When a (110) slab of HoOH [F-43m, cubic] (5.5-Å-thick slab) is calculated with GGA-PBEsol, the net magnetization is 1.33 μB per atom. When S substituting for O (5-fold site) in KBa3Ru2O9 [P-3m1] (1 in 18) is calculated with r²SCAN (remark: not the ground state), the unit-cell edge length a is 5.862 Å, the unit cell dimension c is 8.143 Å, the mean distance between the dopant and the closest atom is 2.350 Å and the ΔV/V (per-atom volumes) is 3.931 %. We ran EAM (force field) on a (001) slab of Ni5Pd2Co [Immm, orthorhombic] (15.0-Å-thick slab) and found that its surface formation energy is 2.24 J/m^2. We ran BEEF-vdW on a neutral vacant Ni site (Va_Ni) (site 3 of 3) in ZnNi3 [I4/mmm, tetragonal] (supercell of 32 atoms, under nickel-rich conditions) (remark: doubtful: it includes the strain energy of another functional's geometry) and found that its defect formation enthalpy ΔH_f is 1.08 eV. We ran HLE16 on the (001) surface of scheelite-type CsTcO4 [I41/a] (10.4 Å film) and found that its conduction band minimum below the vacuum level is 5.63 eV. When a neutral vacant Al site (Va_Al) (12-fold site) in Al3Ga4Ag [P-1, triclinic] (supercell of 32 atoms) is calculated with MS1, the DOS within ~0.4 eV of E_F is 0.381 states/eV per atom. As measured, WS2 (single layer, P63/mmc) has a hole mass of 0.4 m_e (monolayer, film, 110 K, ARPES). We ran GFN1-xTB (tight binding) on 2H-WS2 [P63/mmc] (remark: doubtful) and found that its directional harmonic mean hole mass ⟨1/m_h*⟩⁻¹ is 0.944 m_e. When a (100) slab of EuC2 [I4/mmm, tetragonal] (5.7-Å-thick slab) is calculated with r²SCAN+SOC (remark: doubtful: it includes the strain energy of another functional's geometry), the surface formation energy is 1.19 J/m^2. When a neutral vacant B site (Va_B) in Ru2SrBGe2 [P4/mmm, tetragonal] (supercell size: 24 atoms, reference: pure elements) is calculated with HSE06 (remark: doubtful: it includes the strain energy of another functional's geometry), the defect formation enthalpy ΔH_f is -0.84 eV. We ran r²SCAN on MnAsSe [P2_1/c, monoclinic] and found that its net magnetization is 0.44 μB per atom. We ran r²SCAN on the (001) surface of Sc5Si2Te2 [Cmce] (10.8 Å film) and found that its mean nearest-neighbour distance is 2.726 Å, its extent of the slab's atomic coordinates along the surface normal is 9.422 Å and its minimum atomic pair distance r_min is 2.484 Å. We ran r²SCAN+rVV10 on a neutral Sn antisite on the Sb site (Sn_Sb) in SnMnSb2O8 [Cmmm, orthorhombic] (supercell size: 24 atoms, reference: pure elements) (remark: not the ground state) and found that its defect formation enthalpy ΔH_f is -1.25 eV. When Li substituting for Cu (Li_Cu) in Cu4AgGd [F-43m, cubic] (substituted fraction x = 1/16) is calculated with optPBE-vdW (remark: doubtful: it includes the strain energy of another functional's geometry), the ΔE_sub is 0.01 eV. We ran r²SCAN on the (100) surface of CoNiCu [P4/nmm] (3.7 Å film) and found that its DOS within ~0.2 eV of E_F is 0.732 states/eV per atom, its degree of spin polarisation around E_F is -57.26 % and its maximum spin magnetic moment on a single atom is 2.061 μB. When Rh3GeBi2 [Cmc2_1, orthorhombic] is calculated with HSE06 (remark: doubtful: it includes the strain energy of another functional's geometry), the E_f is -0.48 eV atom⁻¹. We ran optB88-vdW on a neutral vacant Sn site (Va_Sn) in Sn4Ru4Sr3 [I-42m, tetragonal] (supercell size: 33 atoms, reference: pure elements) (remark: doubtful: it includes the strain energy of another functional's geometry) and found that its defect formation enthalpy ΔH_f is 2.71 eV.